| crystal | space group | functional | result | experiment |
|---|---|---|---|---|
| chalcopyrite-type zinc silicon phosphide | - | revPBE | C33 128 GPa; C44 68.0 GPa; C66 65.5 GPa | - |
| rock-salt barium selenide | - | SCAN | C33 89.7 GPa; C44 16.8 GPa; C66 16.8 GPa | - |
| KSb | P21/c | DFT (PBEsol) | formation energy per atom -0.42 eV atom⁻¹ | formation enthalpy = -0.4271 eV/atom (298.15 K, National Bureau of Standards selected value) |
| dicalcium germanide | Pnma | vdW-DF-cx | theoretical smallest valence-to-conduction band separation at the same k-point 0.25 eV | - |